Ce2AuZnSi2 (cerium gold zinc silicide) (#187) was studied in HSE06 (remark: doubtful), where its E_f equals -1.04 eV atom⁻¹.
Within PBEsol, Ti4O2PSe (#187) is found to have an E_f of -1.77 eV atom⁻¹.
Be2SnZn2Te5 (beryllium tin zinc telluride) (#44) was studied in PET-OMat-S+D3(BJ) (machine-learned potential), where its E_f equals -0.25 eV atom⁻¹.
Within LDA, silver aluminum diselenide (#84) is found to have an E_f of -0.47 eV atom⁻¹.
MoPtAl2 intermetallic (#123) was studied in PBEsol, where its E_f equals -0.57 eV atom⁻¹.
Sr2ScAlO6 (strontium scandium aluminum oxide) (#225) was studied in PBEsol, where its E_f equals -2.79 eV atom⁻¹.
Within PBEsol, Al2Ir intermetallic (#12) is found to have an E_f of -0.53 eV atom⁻¹.
SnPtO4 (tin platinum oxide) (#109) was studied in LDA, where its E_f equals -1.44 eV atom⁻¹.
Within SevenNet-0 (machine-learned potential), YScSi2 (Amm2) is found to have an E_f of -0.84 eV atom⁻¹.
Within PBEsol, SrLa2F8 (strontium lanthanum fluoride) (#12) is found to have an E_f of -4.04 eV atom⁻¹.
CaMg3 (Fm-3m) was studied in MS-B86bl, where its E_f equals -0.02 eV atom⁻¹.
ScLiO2 (R-3m) was studied in AM05 (remark: doubtful: it includes the strain energy of another functional's geometry), where its E_f equals -2.82 eV atom⁻¹.
ReAg8 (I4/mmm) was studied in AM05 (remark: doubtful: it includes the strain energy of another functional's geometry), where its E_f equals 0.42 eV atom⁻¹.
Within rev-vdW-DF2, KTlBa2Br6 (R3) is found to have an E_f of -2.06 eV atom⁻¹.
Within r2SCAN, ZrHf2O6 (zirconium hafnium oxide) (#8) (remark: doubtful: two programs disagree under PBEsol) is found to have an E_f of -3.62 eV atom⁻¹.
columbite-type magnesium metaniobate was studied in AM05 (remark: doubtful: it includes the strain energy of another functional's geometry), where its E_f equals -2.70 eV atom⁻¹. Measurements on it find a formation enthalpy of -2576 kJ/mol (powder, DSC heat of reaction of MgO with Nb2O5).
Within HSE06, LaSc2In3Te6 (lanthanum scandium indium telluride) (#8) is found to have an E_f of -1.06 eV atom⁻¹.
Ir2Si (iridium silicide) (#189) was studied in SG4, where its E_f equals -0.37 eV atom⁻¹.
Within HSE06, ordered Mg0.5Zn0.5SnSe2 (#111) is found to have an E_f of -0.55 eV atom⁻¹.
LaAu2B2C (#139) was studied in vdW-DF3-opt1, where its E_f equals -0.28 eV atom⁻¹.
Within r²SCAN+rVV10, SnVS3Se (#156) is found to have an E_f of -0.71 eV atom⁻¹.
Within PET-OMat-S (machine-learned potential), Pb2GeSeTe2 (#44) is found to have an E_f of -0.32 eV atom⁻¹.
YInTe2 (yttrium indium telluride) (#166) was studied in PBEsol, where its E_f equals -0.96 eV atom⁻¹.
In7Sn3 intermetallic (#12) was studied in PBEsol, where its E_f equals 0.00 eV atom⁻¹.
Sr2Al2Si2P3N3 (P1) was studied in PBEsol, where its E_f equals -0.91 eV atom⁻¹.
Within OFR2, ordered W0.5Mo0.5SiC2 (#156) (remark: doubtful: it includes the strain energy of another functional's geometry) is found to have an E_f of 0.14 eV atom⁻¹.
Within vdW-DF-C09, IrWO4 (iridium tungsten oxide) (#109) (remark: doubtful: it includes the strain energy of another functional's geometry) is found to have an E_f of -1.64 eV atom⁻¹.
PtPd2Ga (P4/mmm) was studied in PET-MAD-S 1.6 (machine-learned potential), where its E_f equals -0.50 eV atom⁻¹.
Within HSE06+D3(BJ), ordered In0.75Ga0.25Te (#160) is found to have an E_f of -0.36 eV atom⁻¹.
ScNb3Zr2 intermetallic (#189) was studied in PBEsol, where its E_f equals 0.23 eV atom⁻¹.
FeCo2Ni5 intermetallic (#10) was studied in PET-OMat-S (machine-learned potential), where its E_f equals -0.02 eV atom⁻¹.
RbTl3Si2Se6 (P1) was studied in SG4 (remark: doubtful: it includes the strain energy of another functional's geometry), where its E_f equals -0.55 eV atom⁻¹.